First-principles data

[optB88-vdW] TlGaSeTe in P63mc (remark: doubtful): density of states within about 0.2 eV of the Fermi level = 0.080 states/eV per atom
[LDA+SOC] AcH2 in Fm-3m, -2.25% uniaxial strain along [111], other dimensions held: density of states within about 0.2 eV of the Fermi level = 0.298 states/eV per atom, mean Fermi velocity = 5.700 10⁵ m/s, energy relative to the unstrained cell = 3.237 meV/atom, uniaxial stress, positive in tension = -2.836 GPa
[RPBE] MoAs in I41md, No. 109: density of states within about 0.2 eV of the Fermi level = 0.699 states/eV per atom, mean Fermi velocity = 3.424 10⁵ m/s
[LDA] Al4TeSeP2 in Fmm2: density of states within about 0.2 eV of the Fermi level = 0.300 states/eV per atom
[PBE+D3(BJ)] AuBiNF in P3m1, No. 156: density of states within about 0.2 eV of the Fermi level = 0.426 states/eV per atom, mean Fermi velocity = 5.790 10⁵ m/s
[rev-vdW-DF2] Si3C2 in R3m, No. 160, under biaxial strain of -1.5% in the (0001) plane: density of states within about 0.2 eV of the Fermi level = 0.157 states/eV per atom, energy relative to the unstrained cell = 4.555 meV/atom, mean in-plane stress, positive in tension = -4.199 GPa
[revTPSS] rutile VO2 in P42/mnm, No. 136, 10 GPa: density of states within about 0.2 eV of the Fermi level = 0.805 states/eV per atom
[MS2] Ge2InSbTe5 in P3m1, No. 156: density of states within about 0.2 eV of the Fermi level = 0.309 states/eV per atom
[GGA-PBEsol] HfSeTe, isolated sheet, in the VSeTe lattice: density of states within about 0.2 eV of the Fermi level = 0.881 states/eV per atom
[r²SCAN] Fe6GaSb in P-6m2, spins ferromagnetic: density of states within about 0.2 eV of the Fermi level = 0.531 states/eV per atom, spin polarisation near the Fermi level = -38.20 %, largest spin moment on one atom = 2.681 μB
[GGA-PBE] PtCoOSe in R3m, No. 160, +2.25% uniaxial strain parallel to [1-100] (remark: doubtful): density of states within about 0.2 eV of the Fermi level = 0.439 states/eV per atom
[vdW-DF] AlBAs2 in P-3m1, No. 164: density of states within about 0.2 eV of the Fermi level = 0.391 states/eV per atom
[rev-vdW-DF2] ZrCl3 in P63/mcm, No. 193 (remark: doubtful: the k-points may have missed a band edge, or a crossing of bands): density of states within about 0.2 eV of the Fermi level = 0.262 states/eV per atom
[LDA] CaTiB4C4 in P4/m, -3% biaxial strain in the (001) plane: density of states within about 0.2 eV of the Fermi level = 0.138 states/eV per atom
[MS2] TiWCN in R3m, No. 160, 6 GPa: density of states within about 0.2 eV of the Fermi level = 0.315 states/eV per atom, mean Fermi velocity = 6.666 10⁵ m/s
[GGA-PBEsol] rock salt ZrC in Fm-3m, No. 225: density of states within about 0.2 eV of the Fermi level = 0.153 states/eV per atom, mean Fermi velocity = 5.631 10⁵ m/s, shear modulus (Hill average) = 171.6 GPa, Young's modulus (Hill average) = 414.6 GPa, elastic constant C11 = 499.5 GPa, elastic constant C12 = 105.2 GPa [experimental value: shear modulus = 164.5 GPa, Young's modulus = 400 GPa (298 K), C11 = 472 GPa (single crystal, 298 K, carbon-deficient, ZrC0.89 to ZrC0.94), C12 = 100 GPa (roughly, at room temperature, from phonon dispersion curves)]
[PW91] CoCuAl in F-43m, No. 216, under biaxial strain of +0.5% in the (111) plane: density of states within about 0.2 eV of the Fermi level = 1.099 states/eV per atom, mean Fermi velocity = 2.486 10⁵ m/s, spin polarisation near the Fermi level = -50.11 %, largest spin moment on one atom = 0.889 μB
[GGA-PBEsol] MoCo2 in Fd-3m, No. 227, +1.5% uniaxial strain parallel to [001]: density of states within about 0.2 eV of the Fermi level = 1.646 states/eV per atom, spin polarisation near the Fermi level = -22.47 %, largest spin moment on one atom = 0.627 μB, energy relative to the unstrained cell = 2.560 meV/atom, uniaxial stress, positive in tension = 4.710 GPa
[GGA-PBE] SnAl6 in C2/m, No. 12 (remark: doubtful: the k-mesh, or the interpolation on it, may be too coarse): density of states within about 0.2 eV of the Fermi level = 0.439 states/eV per atom
[r2SCAN+rVV10] TiNbMo2 in Fm-3m: density of states within about 0.2 eV of the Fermi level = 1.107 states/eV per atom, mean Fermi velocity = 5.143 10⁵ m/s
[GGA-PBEsol] SbZn3 in Pm-3m, No. 221: density of states within about 0.2 eV of the Fermi level = 0.333 states/eV per atom, mean Fermi velocity = 12.08 10⁵ m/s, elastic constant C11 = 65.73 GPa, elastic constant C12 = 76.30 GPa, elastic constant C44 = -3.34 GPa
[RPBE] IrPtSi2 in P21/m, No. 11, under biaxial strain of +1.5% in the (100) plane: density of states within about 0.2 eV of the Fermi level = 0.138 states/eV per atom
[GGA-PBE] ordered TiSe0.5S0.5 in Imm2, No. 44, under biaxial strain of +1.5% in the (100) plane (remark: doubtful): density of states within about 0.2 eV of the Fermi level = 0.205 states/eV per atom
[revPBE] Co2AgCu3 in Pm, No. 6: density of states within about 0.2 eV of the Fermi level = 0.752 states/eV per atom, spin polarisation near the Fermi level = -59.72 %, largest spin moment on one atom = 1.635 μB